DFT results

chromium arsenate [Cmcm] by HSE06 -> HSE06 band gap reduction on ferromagnetic spin alignment 0.67 eV, HSE06 band gap in the ferromagnetic state 3.29 eV
YGaI6(0001) slab [R3] by r2SCAN+rVV10 -> surface energy γ 0.10 J/m^2
CrCmO3 [R-3c] by r2SCAN+U -> computed min. direct gap 2.95 eV
CoFeO2(OH)2 [Pm] by r2SCAN+rVV10 -> computed band gap E_g 1.12 eV
ScCrTcRu [F-43m] by r2SCAN -> shear modulus G 84 GPa, Young's modulus E 218 GPa
tungsten oxytetrachloride [I4] by r2SCAN+D4 -> computed band gap E_g 2.14 eV
low-temperature orthorhombic La2NiO4, transition: Néel by r2SCAN+U fit to orders, Monte Carlo -> T_N from exchange constants fitted to spin-configuration energies 174 K [measured: Néel temperature = 327 K (orthorhombic Bmab, oxygen excess near zero, sample dependent)]
tin monoxide [R-3] by optB86b-vdW -> volume 21.7 Å^3/atom [measured: SnO (P4/nmm): volume = 17.48 Å³/atom (diffraction)]
CeZrSb [I4/mmm] by r2SCAN -> volume 27.6 Å^3/atom
Cr2ThO6 [C2/m] by r2SCAN -> net magnetic moment μ 0.00 μB per atom
Ca2CoRu3Si4 [P-4m2] by r2SCAN -> formation energy per atom -0.71 eV/atom
Cs3(SeO4)F [P-43m] by r2SCAN+rVV10 -> net magnetic moment μ 0.00 μB per atom
Li4Cu2S3 [P2/c], non-spin-polarized by r2SCAN -> computed min. direct gap 1.79 eV
CsPd2F5 [Imma] by PBE -> volume 18.3 Å^3/atom [measured: volume = 17.03 Å³/atom (diffraction)]
KHgCd [Imm2] by r2SCAN -> formation energy per atom -0.20 eV/atom
Pd3Bi2 [P-6m2] by r2SCAN -> volume 20.9 Å^3/atom
BaMg2Si2 [I4/mmm] by HSE06 -> computed band gap E_g 0.00 eV
Ta2CoC [P63/mmc] by r2SCAN -> net magnetic moment μ 0.00 μB per atom
RbSbAsF7 [P21] by HSE06 -> computed min. direct gap 6.05 eV
CsCl-type CsH [Pm-3m] by HSE06 -> computed band gap E_g 3.58 eV [measured: CsH (Fm-3m): band gap = 4.4 eV (at zero pressure)]
tungsten sulfoselenide [R3m] by rev-vdW-DF2 -> formation energy per atom -0.71 eV/atom
RaV2F6 [P63/mmc], transition: Néel by r2SCAN linear response, Monte Carlo -> Néel point calculated by the linear-response method 162 K
Mg4Cr3O13 [I-42m] by PBE -> volume 16.3 Å^3/atom
Gd3ZrSbAs3 [Pm-3m] by r2SCAN -> largest site-resolved magnetic moment 7.04 μ_B, magnetic polarization J 0.00 T, abs((N_↑ − N_↓)/(N_↑ + N_↓)) at E_F 0.0 %, energy gain of the FM state over the most stable alternative spin configuration -10 meV per magnetic atom